crystal, space group, case, functional, remark, result, measured
orthorhombic MoTaO4, "Cmmm, no. 65", -, DFT (r2SCAN), -, formation energy -2.52 eV/atom, -
orthorhombic VTiAlO4, "Imma, no. 74", -, DFT (r2SCAN), -, net magnetic moment 0.00 μB/atom, -
orthorhombic NO2IrF6, "Cmmm, no. 65", -, hybrid DFT (HSE06), -, theoretical band gap 2.08 eV, -
Na4CuCl5, P3m1, -, hybrid DFT (HSE06), -, theoretical least direct gap 3.50 eV, -
triclinic Mo7VK2S16, "P1, no. 1", -, DFT (r2SCAN), -, bulk modulus 35 GPa, -
LaIr2Ge2, P4/nmm, (103) surface, DFT (r2SCAN), -, surface energy 1.38 J/m2, -
cubic Ba4NaB3N6, "Im-3m, no. 229", -, DFT-PBEsol, -, volume 17.2 Å³/atom, volume 17.72 Å³/atom (diffraction)
CsCuTeS3, C2/m, -, r2SCAN+rVV10, -, net magnetic moment 0.00 μB/atom, -
Zn3Ga8O3N8HF, Pmn21, (010) surface, r2SCAN+rVV10, the crystal distorts in a learned potential, semilocal electron affinity 5.27 eV; semilocal ionisation energy 6.78 eV, -
cubic AlGa3Ni4, "Im-3m, no. 229", -, DFT (r2SCAN), -, net magnetic moment 0.00 μB/atom, -
CrBO3, Pnma, -, r2SCAN+U, -, net magnetic moment 0.00 μB/atom, -
trigonal strontium dibromide, "P-3m1, no. 164", -, r2SCAN+rVV10, -, bulk modulus 14 GPa, -
MoO3, Pnma, -, r2SCAN+U, -, volume 14.1 Å³/atom, MoO3 (P21/c): volume 13.18 Å³/atom (diffraction)
Sr5GdMg6O12, P21/m, -, DFT (r2SCAN), -, density 4.91 g/cm³; energy above competing phases 133 meV/atom; cohesive energy 5.25 eV/atom, -
orthorhombic Zr2S, "Pnnm, no. 58", -, r2SCAN+rVV10, -, volume 18.5 Å³/atom, -
monoclinic Mn15BaS16, "Cm, no. 8", -, hybrid DFT (HSE06), -, theoretical band gap 3.63 eV, -